Calculated properties

MgCdTeSe (space group Cc) by SCAN+rVV10 (remark: doubtful: it includes the strain energy of another functional's geometry) => ΔE_f -0.87 eV/atom
K2Cu3Ge5O14 (space group P-1), neutral O vacancy (site 6 of 7), 48-atom cell, from the pure elements by SevenNet-l3i5 (machine-learned potential) => formation enthalpy 2.55 eV
α-PbO2-type stannic oxide, Cd replacing Sn, sublattice concentration 1/8 by BLYP => M_tot per cell 2 μB, largest atomic spin magnetic moment 0.259 μB
Ca3Au4Zn2In2 (space group P-3m1), neutral Au-on-In antisite, 33-atom cell, from the pure elements by HSE06 (remark: doubtful: it includes the strain energy of another functional's geometry) => formation enthalpy 0.42 eV
W2STe3 (space group P-3m1) by rVV10 => bulk modulus K 44 GPa
(100)-oriented monoclinic SnGaBa2As surface (space group P21/m), 7.5-Å-thick slab by HSE06 => calculated bandgap 0.23 eV
(001)-oriented orthorhombic Pt6Co5Mo surface (space group Immm), 11.3-Å-thick slab by PBEsol => net magnetization 0.74 μB/atom
monoclinic Zr3Hf9N5F (space group Cm), middle impurity pair by r²SCAN => lattice parameter a 11.83 angstrom, b-axis length 9.750 angstrom, cell length c 11.25 angstrom, closest separation of the F atom pair 5.173 angstrom
Ag3CuIn3 (space group P63/mmc), (10-11) surface, 7.6 Å film by HSE06 => calculated bandgap 0.00 eV
cubic YPo (space group Fm-3m) by TM (remark: doubtful: it includes the strain energy of another functional's geometry) => ΔE_f -1.01 eV/atom
monoclinic WTi3GeSi7 (space group P2), neutral Si vacancy (site 5 of 7), supercell size: 36 atoms, reference: pure elements by SevenNet-l3i5 (machine-learned potential) => formation enthalpy 1.49 eV
rhombohedral Zn5HgTe6 (space group R3), neutral Te vacancy (site 1 of 4), supercell size: 24 atoms, reference: pure elements by MACE-MPA-0 (machine-learned potential) => formation enthalpy 1.59 eV
hexagonal perovskite cesium trichlorovanadate(II), (11-20)-oriented surface, 10.8-Å-thick slab by r2SCAN+rVV10 (remark: not the ground state; doubtful: it includes the strain energy of another functional's geometry) => surface formation energy 0.27 J/m²
tetragonal ordered Mg0.5Hg0.5SiP2 (space group I-4), Ag replacing Hg, sublattice concentration 1/5 by r2SCAN+SOC (remark: doubtful: it includes the strain energy of another functional's geometry) => substitutional energy 0.77 eV
YLF (lithium yttrium fluoride), Sc replacing Y, sublattice concentration 1/4 by r²SCAN => calculated maximum gap around the Fermi energy 7.059 eV, calculated E_gap (HOMO-LUMO) 7.059 eV; vs experimental value: undoped LiYF4 (scheelite, I41/a): band gap 10.3 eV (single crystal)
monoclinic ZnCd2SSe2 (space group Pm), neutral Cd vacancy (site 2 of 4), 48 atoms/cell by BEEF-vdW (remark: doubtful: the moment doesn't fit the electron count, so bands are partly filled on this k-mesh) => calculated maximum gap around the Fermi energy 0.817 eV, calculated E_gap (HOMO-LUMO) 0.000 eV
cubic magnesia (MgO) (space group Fm-3m), Nb replacing Mg, 3.7% Nb doping by PBEsol => calculated maximum gap around the Fermi energy 3.988 eV, calculated E_gap (HOMO-LUMO) 0.353 eV; vs experimental value: undoped MgO (Fm-3m): band gap 7.77 eV (reflectance)
NiTa2O6 (space group P42/mnm), Fe substituting for Ni, 1 in 4 by PBEsol => M_tot per cell 10 μB, largest atomic spin magnetic moment 3.615 μB
rhombohedral Cu2NiIrSc4 (space group R-3m), neutral Sc-on-Cu antisite defect, 32 atoms/cell by HSEsol => D(E) averaged from about 0.4 eV below to about 0.4 eV above E_F 0.533 states/eV per atom
(100)-oriented monoclinic Pd8SbP2 surface (space group C2/m), 10.6-Å-thick slab by HSE06 => calculated bandgap 0.00 eV
(110)-oriented tetragonal NbHf4C2N3 surface (space group I4mm), 9.0-Å-thick slab by PBEsol => D(E) averaged from about 0.2 eV below to about 0.2 eV above E_F 0.294 states/eV per atom
rhombohedral Zn3Mg4O7 (space group R3m), N replacing O (site 5 of 7), 4.76% N doping by PBEsol => M_tot per cell 1 μB, largest atomic spin magnetic moment 0.319 μB
(010)-oriented monoclinic In4BaSb2 surface (space group C2/m), 12.7-Å-thick slab by mTASK => workfunction 3.42 eV
TaPd7 (space group C2/m), Li substituting for Pd (next to 8 Pd and 4 Ta), 1 in 28 by r2SCAN+D3(BJ)-ATM+SOC => D(E) averaged from about 0.4 eV below to about 0.4 eV above E_F 0.478 states/eV per atom
monoclinic Zr2LaKO6 (space group C2/m) by PBEsol => bulk modulus K 82 GPa
Pd2GeSi (space group P4mm), (110) surface, 19.3 Å film by r²SCAN => average distance from each atom to its closest neighbor 2.481 angstrom, film thickness t from the outermost nuclear positions 17.34 angstrom, shortest nearest-neighbor distance 2.400 angstrom
(101)-oriented tetragonal InIr2Nb2 surface (space group P4/mbm), 9.6-Å-thick slab by r2SCAN+D3(BJ)-ATM => workfunction 3.99 eV
monoclinic Cd2K2STeSe (space group Cm) by PBEsol (remark: doubtful) => ε(0) 13.4
tetragonal Zr3SiO8 (space group I-42m), neutral Zr vacancy (8-fold site), 24 atoms/cell by PBEsol => M_tot per cell 4 μB, largest atomic spin magnetic moment 0.401 μB
hexagonal Sn2Zn3CuPt (space group P63/mmc), Mg replacing Sn, sublattice concentration 1/12 by HSE06 => D(E) averaged from about 0.4 eV below to about 0.4 eV above E_F 0.215 states/eV per atom
monoclinic AgIBr2 (space group C2/m), Cd replacing Ag, sublattice concentration 1/8 by PBEsol => substitutional energy -0.68 eV
(100)-oriented orthorhombic NbZrSb surface (space group Pnma), 7.3-Å-thick slab by PBEsol => surface formation energy 2.29 J/m²